Calculated properties

With r²SCAN, we obtain for C$_3$OTi$_4$ in R$\bar{3}$m, #166 an atomic volume of 10.1 Å³/atom.
Calculations on KCrF$_3$ (potassium trifluorochromate(II)) in I4/mcm, #140 with r2SCAN+U yield an atomic volume of 14.7 Å³/atom. Experimentally, KCrF3 (I4/mcm) has a volume of 14.69 Å³/atom (diffraction).
With r2SCAN+U, we obtain for scandium vanadium oxide (ScV$_2$O$_6$) in Cm, #8 an atomic volume of 13.4 Å³/atom.
With r²SCAN, we obtain for ytterbium iron oxide (Yb$_2$Fe$_3$O$_7$) in P6$_3$/mmc, #194 an atomic volume of 12.2 Å³/atom.
Calculations on potassium nickel fluoride (K$_2$Ni$_3$F$_8$) in C2/m, #12 with r²SCAN yield an atomic volume of 14.7 Å³/atom.
Calculations on BO$_6$V$_3$ in Pnma, #62 with r2SCAN+U+rVV10 yield an atomic volume of 9.6 Å³/atom.
Calculations on C$_6$H$_2$N$_2$TeBr$_2$ in P2$_1$/c, #14 with r²SCAN yield an atomic volume of 16.4 Å³/atom. When C6H2N2TeBr2 (P21/c) is measured, the volume is 15.43 Å³/atom (173 K, diffraction).
Calculations on the Co-Ga-Al compound CoGa$_2$Al$_6$ in P$\bar{6}$2m, #189 with r²SCAN yield an atomic volume of 15.6 Å³/atom.
Calculations on magnesium rhodium antimonide (MgRh$_2$Sb) in Fm$\bar{3}$m, #225 with r²SCAN yield an atomic volume of 15.7 Å³/atom.
Calculations on GaFe₆DyGe₅ in No. 187 with r²SCAN yield an atomic volume of 14.3 Å³/atom.
Calculations on Cl$_2$GeI$_2$ in C2/c, #15 with r2SCAN+rVV10 yield an atomic volume of 36.2 Å³/atom.
Calculations on Ca2BiF in Cmcm with r2SCAN+rVV10 yield an atomic volume of 24.8 Å³/atom.